We ran PBE on trigonal Ti₂NbCN₂ (P3m1) and found that its a-axis length is 3.065 Å and its c-axis length is 7.513 Å.
We ran PBEsol0 on the neutral silicon vacancy (4-fold site) in rhombohedral OsSi (R3) (biaxially strained by +1% in the (111) plane, cell of 32 atoms) (remark: doubtful) and found that its net spin magnetization integrated over the cell is 0.250 Bohr magnetons and its largest single-site spin moment (m_max) is 0.129 Bohr magnetons.
When the (100) surface of HfZrO4 (Pmmn) (7.1 Å film) is calculated with PBE0@PBE, the calculated lowest direct band-gap energy E_dir is 6.225 eV.
We ran PBEsol on the (010) surface of CdZnSe2 (Cm) (10.3 Å film) and found that its VBM depth below vacuum is 5.72 eV.
We ran PBE on the (100) face of tetragonal LaScSb (I4/mmm) (9.0 Å slab) and found that its vacuum work function is 2.65 eV.
We ran HSE06@PBE on neutral antisite tellurium on the sulfur sublattice in tetragonal Ga₂S₂Te (I4₁md) (calculated in a cell of 30 atoms) and found that its calculated largest spacing between adjacent energy levels near the Fermi level is 2.447 eV and its calculated ε(lowest unoccupied) − ε(highest occupied) is 2.447 eV.
We ran HSE06@PBE on PtS (P42/mmc) and found that its calculated lowest direct band-gap energy E_dir is 1.669 eV. In the lab, it shows a band gap of 0.64 eV (thermal gap).
When the (101̄1) face of hexagonal LaGa₂ (P6/mmm) (5.7 Å slab) is calculated with PBE, the average nearest-neighbour interatomic distance is 2.804 Å, the distance between the top and bottom atomic planes of the slab is 3.376 Å and the separation of the closest pair of atoms is 2.641 Å.
We ran r2SCAN on trigonal Ga₂BSbAs₂ (P3m1) and found that its cell volume per atom is 21.2 Å3/atom.
When the (100) face of tetragonal ordered SrZr₀.₅Ti₀.₅O₃ (I4/m) (8.5 Å slab) is calculated with PET-OMat-S (machine-learned potential), the surface formation energy is 0.95 J/m².
When orthorhombic TiTaW₂ (Cmm2) is calculated with LDA (remark: without LO-TO splitting), the highest Γ-point phonon frequency is 229 cm⁻¹.
We ran rev-vdW-DF2 on an atomically thin sheet of monoclinic Ga₃Se₂S (Cm) (2 ML) (remark: doubtful) and found that its VBM depth below vacuum is 5.95 eV.
When the (110) face of orthorhombic RuCo₃Ni₂ (Pmmm) (8.1 Å slab) is calculated with PBEsol, the total magnetic moment per atom is 1.04 μB/atom.
When the (112̄0) face of rhombohedral CdInAlO₄ (R3m) (8.4 Å slab) is calculated with HSE06, the calculated lowest direct band-gap energy E_dir is 2.573 eV.
When N substituting for C in SiC (Imm2) (under +2.25% of biaxial strain in the (110) plane, 25% N) is calculated with PBE, the a-axis length is 3.025 Å, the lattice constant b is 3.166 Å, the c-axis length is 4.478 Å, the average bond length at the dopant site (4 nearest neighbors) is 1.936 Å and the atomic volume change ΔΩ/Ω_0 is -1.734 %.
We ran PBE+D3(BJ) on an atomically thin sheet of trigonal BiAlS₃ (P3m1) (1-layer-thick film) and found that its formation energy per atom is -0.67 eV/atom.
We ran r2SCAN on a (001) thin film of CoFe (~8 Å slab cut parallel to {110} of the cubic parent structure, with Ru occupying the outermost Fe sites) and found that its DOS within ~0.2 eV of E_F is 0.680 states/eV per atom, its spin polarisation near the Fermi level is -36.22 % and its largest single-site spin moment (m_max) is 2.954 Bohr magnetons.
When neutral antisite silver on the lithium sublattice in orthorhombic ordered Na₀.₅Li₀.₅AgCl₂ (Pmm2) (32-atom supercell, referenced to the pure elements) is calculated with PET-OMat-S (machine-learned potential), the formation enthalpy is 2.62 eV.
When tetragonal LaCuOSe (P4/nmm) is calculated with HSE06, the calculated band gap is 2.77 eV. Measurements on it find a band gap of 2.8 eV (ZrCuSiAs type).
We ran PBE on monoclinic ordered Hf₀.₅Ti₀.₅Si (P2₁/m) and found that its calculated band gap is 0.00 eV.
We ran PBE+D3(BJ) on a sheet of GaGeTe (R-3m) (2 layers) and found that its average nearest-neighbour interatomic distance is 2.521 Å, its geometric thickness (center to center of the outermost atoms) is 19.80 Å and its avg. interlayer spacing is 11.54 Å.
We ran PBE+SOC on a (110) thin film of Cs (film thickness ~8 Å) and found that its DOS within ~0.2 eV of E_F is 0.847 states/eV per atom.
We ran MACE-MPA-0 (machine-learned potential) on zincblende CdS and found that its cell volume per atom is 26.3 Å3/atom. Measurements on it find a volume of 24.81 Å³/atom (diffraction).
We ran MACE-MPA-0 (machine-learned potential) on neutral antisite scandium on the indium sublattice (site 1 of 2) in rhombohedral ScIn₂AlO₆ (R3) (40-atom supercell, referenced to the pure elements) and found that its formation enthalpy is -4.88 eV.
We ran HSEsol on a lithium-for-zinc substitution in hexagonal ordered Mg₀.₇₅Zn₀.₂₅S (P6̄m2) (on 1 of 4 sublattice sites) and found that its calculated largest spacing between adjacent energy levels near the Fermi level is 2.825 eV and its calculated ε(lowest unoccupied) − ε(highest occupied) is 0.000 eV.
When rhombohedral LaAlO₃ (R3̄c) is calculated with PBEsol, the average high-frequency dielectric constant is 4.755. Experiment gives LaAlO3 (R-3c) an electronic permittivity of 4.51 (perovskite, single crystal, FTIR reflectivity with factorized TO-LO fit).
We ran HSE06 on Br substituting for Te in a sheet of Sb2Se2Te (1 in 7) and found that its calculated ε(lowest unoccupied) − ε(highest occupied) is 0.000 eV.
When a silver-for-gold substitution in tetragonal MnAu₂ (I4/mmm) (on 1 of 18 sublattice sites) is calculated with PBEsol, the DOS within ~0.4 eV of E_F is 0.361 states/eV per atom, the spin polarisation near the Fermi level is -7.08 %, the net spin magnetization integrated over the cell is 35.81 Bohr magnetons and the largest single-site spin moment (m_max) is 3.833 Bohr magnetons.
When a neutral interstitial fluorine atom in hexagonal InAlO₃ (P6₃/mmc) (calculated in a cell of 30 atoms) is calculated with PBE, the largest host-atom relaxation distance is 1.397 Å.
We ran r2SCAN on an aluminum-for-tin substitution in ilmenite-type MgSnO₃ (x_Al = 25%) and found that its a-axis length is 5.182 Å, its c-axis length is 14.02 Å, its average bond length at the dopant site (6 nearest neighbors) is 1.942 Å and its atomic volume change ΔΩ/Ω_0 is -3.723 %.
When the (010) face of orthorhombic SnGe₄Si (Imm2) (6.2 Å film with H-terminated surfaces) is calculated with PBEsol, the E_vac − E_CBM is 3.52 eV.
We ran PBE on the (100) surface of SrNi2Ge2 (I4/mmm) (8.4 Å film) and found that its vacuum work function is 3.89 eV.